Simulation summary

At the GFN1-xTB (tight binding) level, 2H-WSe2 ((0001)-plane biaxial strain: -0.5%) shows an E_strain of 0.604 meV atom⁻¹ and a mean in-plane stress (negative in compression) of -1.037 GPa.
At the PET-MAD-S 1.6 (machine-learned potential) level, PdNiSi2 [Pmc2_1, No. 26] shows an average volume per atom of 13 Å³ per atom.
At the DFT-PBEsol level, a sheet of TeI (+1.5% biaxial strain in its plane) shows an EA of 4.7 eV.
At the DFT-PBE level, ScAlO3 [R3c, No. 161] shows a calculated min. direct gap of 4.757 eV.
According to PET-OMAD-S (machine-learned potential), ordered Zr0.5Ti0.5N [P-6m2, No. 187] ((0001)-plane biaxial strain: -1.5%) has an E_strain of 8.315 meV atom⁻¹ and a mean in-plane stress (negative in compression) of -8.499 GPa.
At the PET-OMat-S (machine-learned potential) level, MnRh2Lu [Fm-3m, No. 225] (lattice parameters set to MnRh2Ti values) shows a B_0 of 266 GPa.
According to DFT-r2SCAN, TiRuNbN3 [P3m1, No. 156] has a D(E) averaged from about 0.2 eV below to about 0.2 eV above E_F of 0.319 states/eV per atom.
At the non-SCC DFTB (tight binding) level, alpha-quartz SiO2 [P3121] (-1% biaxial strain in the (0001) plane) shows an average volume per atom of 12 Å³ per atom. Experimentally, unstrained SiO2 (P3221) has a volume of 12.56 Å³/atom (diffraction).